Compound; Space group; System; experiment; Functional; Remark; Result
monoclinic ordered Sn1.5Ge0.5SiN4; #6; under biaxial strain of +2% in the (100) plane, other dimensions fixed; -; PBE; -; electron effective mass 0.21 electron masses
NbSnSe4; -; freestanding sheet; -; PBE; -; "mean distance to the nearest neighbour 2.609 Å; height between the outermost atoms 3.184 Å; lattice constant a 3.701 Å; lattice constant b 6.813 Å; mean distance from the Se site to its 3 nearest neighbours 2.707 Å"
tetragonal Ir2GeSi2; #139; +2.25% (001) biaxial strain; -; revPBE; -; density of states within about 0.2 eV of the Fermi level 0.468 states/eV per atom
cubic HgTe; #216; -; shear modulus = 14.7 GPa, Young's modulus = 39.4 GPa (290 K, Hill average from single-crystal stiffnesses), C11 = 53.6 GPa (zinc blende, 300 K), C12 = 38.1 GPa (zincblende, 290 K), C44 = 21.16 GPa (single crystal, 290 K, ultrasonic), Poisson's ratio = 0.344 (isotropic average of measured elastic constants); PBE; -; "shear modulus (Hill average) 13.28 GPa; Young's modulus (Hill average) 35.34 GPa; elastic constant C11 44.81 GPa; elastic constant C12 29.72 GPa; elastic constant C44 19.39 GPa; Poisson's ratio (Hill average) 0.331"
trigonal Hf2VNb3N6; #156; -; -; MACE-MPA-0 (machine-learned potential); -; volume 10.9 Å³ per atom
tetragonal Pb2TiSnO6; #99; uniaxially strained by -2.4% along [001]; -; PBE; -; electron effective mass 0.46 electron masses
PbSnO3; Pm-3m; at 10 GPa; PbSnO3 (Fd-3m) at ambient pressure: volume = 15.39 Å³/atom (diffraction); PBEsol; -; volume 12.8 Å³ per atom
SrNiOTe; Cmcm; -; -; PBEsol; -; "lattice constant a 4.447 Å; lattice constant b 19.22 Å; lattice constant c 3.861 Å; density 5.835 g/cm³; mean distance to the nearest neighbour 2.223 Å"
monoclinic Zn3Bi2S2Cl8; #12; -; -; PET-OMAD-S+D3(BJ) (machine-learned potential); without LO-TO splitting; highest zone-center phonon 406 cm⁻¹
SrTiO3; R3m; -; SrTiO3 (perovskite, cubic, Pm-3m): density = 5.116 g/cm³ (298 K, X-ray); PBE; -; "density 4.940 g/cm³; mean distance to the nearest neighbour 2.059 Å; lattice constant a 5.581 Å; lattice constant c 6.859 Å; mean distance from the Sr site to its 12 nearest neighbours 2.795 Å"
orthorhombic Zr2TiVC4; #47; -; -; revPBE; doubtful: it includes the strain energy of another functional's geometry; formation energy -0.69 eV per atom
monoclinic ordered Si0.5Ge0.5; #11; -1.2% (001) biaxial strain; -; GFN1-xTB (tight binding); -; lowest optical phonon at the zone centre (negative if imaginary) 65.61 cm⁻¹
GaAlO3; R-3; -0.75% biaxial strain in the (0001) plane; GaAlO3 (alloy, R-3c): band gap = 6.45 eV (film, XPS energy-loss onset); HSE06@PBE; -; calculated smallest direct gap 5.736 eV
trigonal ordered Cd0.5Zn0.5Se; #156; external pressure of 6 GPa; -; PBEsol; -; hole mass (harmonic mean over directions) 0.227 m_e
YAlN2; R-3m; -; -; WC; -; electron effective mass 0.31 electron masses
orthorhombic In6PAs3Sb2; #25; -; -; PET-MAD-S 1.6+D3(BJ) (machine-learned potential); -; bulk modulus 55 GPa
trigonal KTlI2; #164; -; -; PBEsol; -; "density 4.927 g/cm³; mean distance to the nearest neighbour 3.471 Å; lattice constant a 4.809 Å; lattice constant c 8.369 Å; mean distance from the I site to its 6 nearest neighbours 3.477 Å"
trigonal ordered Ga0.5Al1.5BP3; #157; -; -; PET-OMat-S (machine-learned potential); without LO-TO splitting; highest zone-center phonon 658 cm⁻¹
L10 TiGa; #123; -1.2% (001) biaxial strain; -; PET-MAD-S 1.6 (machine-learned potential); -; volume 15.3 Å³ per atom
monoclinic Sr4RhSbO8; #12; uniaxially strained by +2.25% along [010]; -; PBEsol; -; volume 14.3 Å³ per atom
cubic SrHfO3; Pm-3m; -; -; PBEsol; -; electron effective mass 0.46 electron masses
Zn6SeS2Te3; P31m; -1.6% biaxial strain in the (0001) plane; -; PET-OMat-S (machine-learned potential); -; "energy relative to the unstrained cell 4.498 meV/atom; mean in-plane stress, positive in tension -1.813 GPa"
trigonal TiSi3C4; #156; -; -; r2SCAN; -; hole mass (harmonic mean over directions) 0.700 m_e
ε-Fe2N-type W2C; -; -; -; PBE; -; density of states within about 0.2 eV of the Fermi level 0.570 states/eV per atom